Calculated properties

PtCu3 (space group I4/mmm)
functional: r2SCAN+SOC
volume: 13 Å³/atom

Al5P2Sb3 (space group R3m), (11-20) surface, 4.2 Å film
functional: DFT (LDA)
remark: doubtful: it includes the strain energy of another functional's geometry
surface energy: 0.6 J/m2

SnInAg<sub>6</sub> (space group P-6m2, No. 187), neutral tin on the silver site (site 1 of 2), 24 atoms per supercell, pure elements as reference
functional: optB86b-vdW
remark: doubtful: it includes the strain energy of another functional's geometry
formation energy: 0.5 eV

CdSnSe<sub>2</sub> (space group P4/mmm, No. 123), (110) face, 11.6 Å thick layer
functional: DFT (PBEsol)
mean distance to the nearest neighbour: 2.773 Å
distance between the film's outermost nuclei: 8.675 Å
shortest distance between two atoms: 2.747 Å

ZnNiHf<sub>2</sub>N (space group P4/nmm, No. 129)
functional: MACE-MPA-0 (machine-learned potential)
remark: without LO-TO splitting
highest zone-center phonon frequency: 504 cm-1

La<sub>4</sub>SeS<sub>3</sub>O<sub>4</sub> (space group Cm, No. 8)
functional: DFT (r2SCAN)
remark: doubtful
hole mass (harmonic mean over directions): 0.811 m_e

MoTaO<sub>4</sub> (space group I4<sub>1</sub>md, No. 109), (110) face, 7.3 Å thick layer
functional: MS0
work function: 5.1 eV

MnCaAsH (space group P4/nmm, No. 129)
functional: PBEsol+SOC
calculated band gap: 0.0 eV

In<sub>3</sub>B<sub>3</sub>P<sub>5</sub>As (space group P3m1, No. 156), gallium on the boron site (next to 3 As and 1 P), 1 out of 9
functional: DFT (PBEsol)
substitution energy: -1.2 eV

Au<sub>4</sub>HfSc (space group P4/mmm, No. 123)
functional: DFT (r2SCAN)
volume: 18 Å³/atom

Fe<sub>4</sub>B<sub>3</sub> (space group C2/c, No. 15), (001) face, 7.4 Å thick layer
functional: DFT (r2SCAN)
remark: doubtful: it includes the strain energy of another functional's geometry
surface energy: 3.4 J/m2

Zn<sub>4</sub>Ni<sub>5</sub>Ir (space group P4/mmm, No. 123), (101) face, 7.8 Å thick layer
functional: hybrid DFT (HSE06)
density of states within about 0.2 eV of the Fermi level: 0.360 states/eV per atom

Cu<sub>4</sub>Ti (space group I4/m, No. 87)
functional: EAM (force field)
elastic constant C11: 112.3 GPa
elastic constant C12: 55.84 GPa
elastic constant C13: 56.01 GPa
elastic constant C33: 75.67 GPa
elastic constant C44: 41.02 GPa

Cs<sub>3</sub>SO<sub>4</sub>F (space group P-43m, No. 215), neutral interstitial hydrogen atom, periodic cell with 36 atoms
functional: r2SCAN+rVV10
remark: doubtful: differences from other cells or methods may come from unequal k-meshes, smearings or other settings
largest spin moment on one atom: 0.770 μB

Ni<sub>8</sub>Co<sub>3</sub>Fe (space group P-31m, No. 162)
functional: DFT (r2SCAN)
remark: doubtful: it includes the strain energy of another functional's geometry
formation energy: 0.0 eV/atom

BaAl2S4 (space group P4/nbm), (100) surface, 3.8 Å film
functional: rev-vdW-DF2
electron affinity: 3.2 eV

Hg<sub>5</sub>SeTe<sub>4</sub> (space group Cm, No. 8), (010) face, 9.1 Å thick layer
functional: PBEsol+D3
remark: doubtful: it includes the strain energy of another functional's geometry
surface energy: 0.4 J/m2

Ga<sub>4</sub>RhRu<sub>2</sub>Sc (space group R-3m, No. 166), germanium on the gallium site (next to 6 Ga, 3 Rh, 4 Ru and 1 Sc), 1 out of 16
functional: hybrid DFT (HSE06)
remark: doubtful: it includes the strain energy of another functional's geometry
substitution energy: 0.4 eV

Ir<sub>2</sub>Ru<sub>3</sub> (space group P-6m2, No. 187)
functional: rev-vdW-DF2
density of states within about 0.4 eV of the Fermi level: 0.890 states/eV per atom

GaCaBa (space group P4/nmm, No. 129), neutral calcium interstitial, 24 atoms per supercell, pure elements as reference
functional: DFT (LDA)
remark: doubtful: it includes the strain energy of another functional's geometry
formation energy: -0.1 eV

LaSeCl (space group Pnma, No. 62), (100) face, 18.8 Å thick layer
functional: HISS
calculated band gap: 2.3 eV

Zn<sub>4</sub>CdMgO<sub>6</sub> (space group P3, No. 143), aluminum on the zinc site (site 1 of 2), 1 out of 12
functional: optB88-vdW
remark: doubtful: it includes the strain energy of another functional's geometry
substitution energy: -3.3 eV

AuRhNb (space group I4mm, No. 107)
functional: DFT (r2SCAN)
lattice constant a: 3.373 Å
lattice constant c: 8.643 Å
density: 13.27 g/cm³
mean distance to the nearest neighbour: 2.715 Å
shortest distance between two atoms: 2.685 Å

In<sub>8</sub>PAs<sub>7</sub> (space group Cm, No. 8), lead on the indium site (site 5 of 8), 1 out of 16
functional: hybrid DFT (HSE06)
substitution energy: 1.5 eV

TlZnCl3 (space group C2/m), (001) surface, 19.4 Å film
functional: DFT (PBEsol)
electron affinity: 3.0 eV

Hg<sub>3</sub>Cd<sub>3</sub>S<sub>4</sub>Se<sub>2</sub> (space group P3m1, No. 156), iodine on the selenium site (next to 4 Cd), 1 out of 6
functional: SCAN+rVV10
remark: doubtful: it includes the strain energy of another functional's geometry
substitution energy: 0.6 eV

Bi<sub>3</sub>Au<sub>2</sub> (space group P6<sub>3</sub>/mmc, No. 194), (0001) face, 20.0 Å thick layer
functional: r2SCAN+SOC
density of states within about 0.2 eV of the Fermi level: 0.521 states/eV per atom

TiWSiC<sub>3</sub> (space group P3m1, No. 156), (11-20) face, 6.3 Å thick layer
functional: DFT (r2SCAN)
surface energy: 2.0 J/m2

Na2MnGeO4 (space group Pc)
functional: DFT (LDA)
largest spin moment on one atom: 4.709 μB

Hf<sub>3</sub>S<sub>4</sub>Te<sub>2</sub> (space group C2/m, No. 12), 2D slab, N = 2 layers
functional: rVV10
work function: 5.1 eV

barium magnesium fluoride (space group Cmc2<sub>1</sub>, No. 36), zinc on the magnesium site, 1 out of 4
functional: revTPSS
calculated widest gap near the Fermi level: 6.221 eV
calculated gap between filled and empty levels: 6.221 eV
observed: undoped BaMgF4 (Cmc21): optical gap 9.5 eV (absorption onset from transmission and excitation spectra)

Cu<sub>2</sub>Au<sub>4</sub>Ba<sub>3</sub> (space group C2/m, No. 12), (110) face, 8.5 Å thick layer
functional: SOGGA
remark: doubtful: it includes the strain energy of another functional's geometry
surface energy: 0.8 J/m2